{"formula": "RuTiSi", "case": "slab model of the (001) surface, about 7 Å thick (on the ordered crystal's own axes), with Pt for the outermost Si", "xc": "LDA", "work function [eV]": 4.63}
{"formula": "IrRu2", "sg": "Immm, No. 71", "case": "(100)-oriented surface, 9.5 Å film", "xc": "r2SCAN", "work function [eV]": 4.63}
{"formula": "WCoP", "sg": "Pnma, No. 62", "case": "(010)-oriented surface, 7.5 Å film", "xc": "PBE", "work function [eV]": 4.81}
{"formula": "Ga", "sg": "Cmce, No. 64", "case": "(001)-oriented surface, 13.4 Å film", "expt.": "Ga (Cmce): work function 4.2 eV (metallic)", "xc": "rSCAN", "work function [eV]": 4.24}
{"formula": "Pd", "sg": "Fm-3m", "case": "(111) surface, 20.1 Å film", "expt.": "work function 5.68 eV (single crystal, (111) face, photoelectron threshold yield in ultrahigh vacuum)", "xc": "RPBE", "work function [eV]": 4.88}
{"formula": "La2Sb", "sg": "I4/mmm, No. 139", "case": "(100)-oriented surface, 4.6 Å film", "xc": "PBEsol", "work function [eV]": 2.78}
{"formula": "NbS2", "case": "neutral niobium vacancy defect (VNb) in a sheet, 36-atom cell", "xc": "PBEsol", "work function [eV]": 6.09}
{"formula": "VHfN2", "sg": "P-6m2, No. 187", "case": "(11-20)-oriented surface, 4.5 Å film", "xc": "PBEsol", "work function [eV]": 3.59}
{"formula": "Ga2BAsSb2", "sg": "Imm2, No. 44", "case": "(100)-oriented surface, 5.9 Å film", "xc": "LDA", "work function [eV]": 4.87}
{"formula": "Au2Ag", "sg": "Immm, No. 71", "case": "(010)-oriented surface, 4.1 Å film", "xc": "PBEsol", "work function [eV]": 5.18}
{"formula": "TaBaS3", "sg": "P63/mmc, No. 194", "case": "(10-10)-oriented surface, 5.9 Å film", "xc": "PBEsol", "work function [eV]": 2.90}
{"formula": "C", "case": "substitutional nitrogen atom (NC) in a sheet, 1 in 32", "xc": "HSE06", "remark": "doubtful", "work function [eV]": 3.45}
{"formula": "rock-salt HfN", "case": "(110)-oriented surface, 19.3 Å film", "expt.": "HfN (Fm-3m): work function 3.7 eV", "xc": "LDA", "work function [eV]": 3.91}
{"formula": "CuO", "case": "slab model of the (101) surface, about 8 Å thick, with S for the outermost O", "xc": "r2SCAN", "remark": "doubtful", "work function [eV]": 5.47}
{"formula": "Si3C", "sg": "R3m, No. 160", "case": "(11-20)-oriented surface, 5.1 Å film", "xc": "PBEsol", "work function [eV]": 4.99}
{"formula": "Co2Al5", "sg": "C2/m", "case": "(001) surface, 11.9 Å film", "xc": "LDA", "work function [eV]": 4.08}
{"formula": "VFeS2Te2", "sg": "Cm, No. 8", "case": "two-dimensional crystal, 2 layers", "xc": "vdW-DF-C09", "remark": "doubtful", "work function [eV]": 4.32}
{"formula": "Fe3CoB2", "sg": "Fmm2", "case": "(110) surface, 7.0 Å film", "xc": "LDA", "work function [eV]": 4.83}
{"formula": "Al3Ni2Ti", "sg": "P-3m1, No. 164", "case": "(10-10)-oriented surface, 4.8 Å film", "xc": "LDA", "work function [eV]": 4.53}
{"formula": "Pt2Si", "sg": "I4/mmm", "case": "(100) surface, 3.9 Å film", "expt.": "Pt2Si (I4/mmm): work function 5.6 eV (approximate mid-value of reported values)", "xc": "PBEsol", "work function [eV]": 5.46}
{"formula": "GeSSe", "case": "P substituting for S in a sheet, 1 in 12", "xc": "PBEsol", "remark": "doubtful", "work function [eV]": 5.92}
{"formula": "Sc2Ge2S5", "case": "arsenic-for-sulfur substitution (AsS) (next to 3 Sc) in a sheet, 1 in 20", "xc": "PBEsol", "remark": "doubtful", "work function [eV]": 6.25}
{"formula": "ReSSe", "case": "two-dimensional crystal", "xc": "SCAN", "remark": "doubtful", "work function [eV]": 4.20}
{"formula": "FeRu", "sg": "P4/mmm", "case": "(110) surface, 5.4 Å film", "xc": "PBEsol", "remark": "doubtful", "work function [eV]": 5.02}
{"formula": "SnAuCu", "case": "slab model of the (001) surface, about 13 Å thick, with In for the outermost Sn", "xc": "PW91", "work function [eV]": 4.29}
{"formula": "FeMn2Ge", "sg": "Ama2, No. 40", "case": "(100)-oriented surface, 4.2 Å film", "xc": "LDA", "work function [eV]": 4.17}
{"formula": "α-Zr", "case": "(0001)-oriented surface, 15.4 Å film", "expt.": "Zr (P63/mmc): work function 4.05 eV (thermionic)", "xc": "PBE", "work function [eV]": 4.17}
{"formula": "NiTiSi4", "sg": "R-3m, No. 166", "case": "(11-20)-oriented surface, 7.3 Å film", "xc": "vdW-DF-cx", "work function [eV]": 4.47}
{"formula": "CuSnO2", "case": "gallium-for-copper substitution (GaCu) in a sheet, 11.1% Ga", "xc": "BLYP", "remark": "doubtful", "work function [eV]": 4.66}
{"formula": "Co2Fe", "sg": "P-6m2, No. 187", "case": "(11-20)-oriented surface, 7.3 Å film", "xc": "rev-vdW-DF2", "work function [eV]": 4.50}
{"formula": "Co2LaB2", "sg": "I4/mmm, No. 139", "case": "(100)-oriented surface, 3.6 Å film", "xc": "r2SCAN", "work function [eV]": 3.43}
{"formula": "AuCuSb2", "sg": "P-3m1", "case": "(10-10) surface, 3.7 Å film", "xc": "PBEsol+D3", "work function [eV]": 3.80}